| crystal | symmetry | system | method | remark | V/N [Å³ per atom] | measured |
|---|---|---|---|---|---|---|
| chromium selenide bromide | C2/m | parallel magnetic moments | LDA+U | - | 22.3 | - |
| HfTa2Mn3 | I4/mmm | I4/mmm order with 56% unlike pairs | MACE-MPA-0 (machine-learned potential) | - | 14.7 | - |
| Fe5Co6Pb | Immm | - | r²SCAN | - | 12.4 | - |
| Au8Zn2Ga | C2/m | - | HSE06 | - | 16.8 | - |
| ordered TiS0.5Se1.5 | Cm | - | rVV10 | - | 22.1 | - |
| Ag2BiSbS2Cl4 | Amm2 | - | PET-MAD-S 1.6+D3(BJ) (machine-learned potential) | - | 23.6 | - |
| molybdenum disulfide | P-6m2 | under 2 GPa | r2SCAN+rVV10 | - | 17.9 | MoS2 (R3m) at ambient pressure: volume = 17.68 Å³/atom (diffraction) |
| YTiF6 | Fm-3m | -0.5% biaxial strain in the (110) plane | r²SCAN | doubtful: the run may have ended in a false, metastable or unconverged electronic or spin state | 17.7 | - |